Simulation summary

* α-Ti (P63/mmc), +2.4% biaxial strain in the (0001) plane: PBE density of states within about 0.2 eV of the Fermi energy 1.123 states/eV per atom, mean magnitude of the group velocity on the Fermi surface 2.634 10⁵ m/s, strain energy per atom 11.68 meV/atom, mean in-plane stress (negative in compression) 4.291 GPa
* MgCo2O3 (Cmc21): PBEsol largest local spin magnetic moment μ_spin 2.528 Bohr magnetons
* Au7In3Sn2Bi3 (P3m1), (0001) plane strained biaxially by -1%: PBE strain perpendicular to the (0001) plane 1.930 %
* GeTiO4 (F-43m): rigid-ion Morse (force field) volume per atom 22.0 A^3/atom
* Ga4P (P-43m): rev-vdW-DF2 unit-cell parameter a 4.693 Å, D_calc 4.979 g cm⁻³, average nearest-neighbour interatomic distance 2.419 Å
* TiSi2O6 (C2), (001) plane strained biaxially by +0.75%: r²SCAN+D3(BJ) computed band gap Eg 4.85 eV
* ordered Hf0.5Zr0.5NbO4 (P-4m2): SevenNet-l3i5 (machine-learned potential) formation energy -2.82 eV/atom
* HfWO4 (Pc): PET-OMAD-S (machine-learned potential) polycrystalline shear modulus in the Voigt-Reuss-Hill approximation 88.73 GPa, Hill Young's modulus EH 237.2 GPa, ν_VRH 0.337, longitudinal wave speed cL in a polycrystal 5.739 km s⁻¹, polycrystalline shear wave velocity 2.846 km s⁻¹, elastic-constant Debye temperature TD 430.6 K
* SrFe2PbO6 (P4/mmm): LDA unit-cell parameter a 3.765 Å, unit cell dimension c 7.530 Å, D_calc 7.817 g cm⁻³, average nearest-neighbour interatomic distance 2.034 Å, shortest Sr–X distance (X in the first shell) 2.646 Å, longest center-to-vertex distance in the Sr coordination polyhedron 2.662 Å
* Pt3NiAl4 (R3), +1% (0001) biaxial strain, out-of-plane dimension fixed: EAM (force field) strain energy per atom 2.646 meV/atom, mean in-plane stress (negative in compression) 2.798 GPa
* ordered W0.5Mo0.5AsI (P-6m2), in the WMoP2I2 lattice: rev-vdW-DF2 density of states within about 0.2 eV of the Fermi energy 0.719 states/eV per atom
* copper(II) chloride (CuCl2) (P4/mmm): GFN1-xTB (tight binding) volume per atom 23.5 A^3/atom [observed: CuCl2 (C2/m): volume = 21.92 Å³/atom (diffraction)]